Computed values

Q: What does PBE give for a neutral As-site vacancy (next to 1 Al and 3 B) in rhombohedral AlBAs<sub>2</sub> (space group R3m) (28-atom simulation cell, with respect to the elemental phases) (remark: doubtful: it includes the strain energy of another functional's geometry)?
A: The energy of formation is 3.51 eV.

Q: What does LDA give for an ultrathin sheet of hexagonal In<sub>2</sub>SeS (space group P6<sub>3</sub>mc) (3-layer stack) (remark: doubtful)?
A: The electron affinity χ is 4.87 eV.

Q: What does PBEsol give for cubic In<sub>3</sub>GaSb<sub>4</sub> (space group P-43m)?
A: The heat of formation is -0.07 eV atom⁻¹.

Task: estimate the PBE result for the (11-20) surface of rhombohedral RuIr (space group R-3m) (t<sub>film</sub> = 8.1 Å).
Answer: workfunction 4.57 eV

Task: estimate the PBEsol result for a neutral Se-site vacancy in a sheet of SnSe<sub>2</sub> (36-site supercell) (remark: doubtful).
Answer: net μ<sub>spin</sub> per cell 0.385 Bohr magnetons and largest atomic spin magnetic moment 0.012 Bohr magnetons

Task: estimate the PBE result for the (110) surface of L10 NiPt (space group P4/mmm) (t<sub>film</sub> = 11.5 Å).
Answer: workfunction 5.26 eV

Q: What does PBE give for the (001) surface of cubic Na<sub>3</sub>SbSe<sub>4</sub> (t<sub>film</sub> = 14.8 Å)?
A: The electron affinity χ is 4.48 eV.

Q: What does r²SCAN give for the (100) surface of monoclinic Sc<sub>3</sub>Al<sub>2</sub>N<sub>5</sub> (space group C2/m) (t<sub>film</sub> = 8.8 Å)?
A: The mean nearest-neighbour (NN) spacing is 2.001 Å, the slab thickness d between the centres of the outermost atoms is 7.613 Å and the minimum nearest-neighbour distance is 1.856 Å.

Task: estimate the PBEsol result for monoclinic AlGa<sub>3</sub>N<sub>2</sub>P<sub>2</sub> (space group Pm) (remark: doubtful).
Answer: Debye temperature (elastic) 511.6 K

Task: estimate the PBE+D3(BJ) result for an ultrathin sheet of monoclinic ZrSnSe<sub>4</sub> (space group P2/m) (1-layer).
Answer: mean nearest-neighbour (NN) spacing 2.702 Å, separation of the outermost nuclei along the surface normal 3.227 Å, unit-cell edge length a 3.728 Å and b-axis lattice constant 6.714 Å

As measured, BaAg2SnSe4 (I222) has a = 7.116, b = 7.499, c = 8.337 Å (on the paper's own axes).
Q: What does r²SCAN give for orthorhombic BaAg<sub>2</sub>SnSe<sub>4</sub> (space group I222)?
A: The unit-cell edge length a is 7.140 Å, the b-axis lattice constant is 7.583 Å and the lattice constant c is 8.455 Å.

Q: What does rSCAN give for the (110) surface of beta-SiC (slab thickness 6.2 Å, H-passivated)?
A: The ionization energy is 5.42 eV.

Task: estimate the PBE result for the (100) surface of BaMnCoAs2 (space group I-4m2) (6.0 Å film).
Answer: net magnetic moment μ 0.73 μB/atom

Task: estimate the PBE result for monoclinic Hg<sub>4</sub>ZnTe<sub>5</sub> (space group Cm).
Answer: unit-cell edge length a 8.037 Å, b-axis lattice constant 4.641 Å and lattice constant c 19.16 Å

Task: estimate the MACE-MPA-0 (machine-learned potential) result for a neutral Ge vacancy in Ge3Si3N8 (space group P-6) (42-atom cell, from the pure elements).
Answer: energy of formation 8.92 eV

Q: What does rigid-ion Morse (force field) give for geikielite (MgTiO<sub>3</sub>) (space group R-3)?
A: The maximum zone-centre phonon frequency ω<sub>max</sub> of the modelled cell is 796.6 cm-1.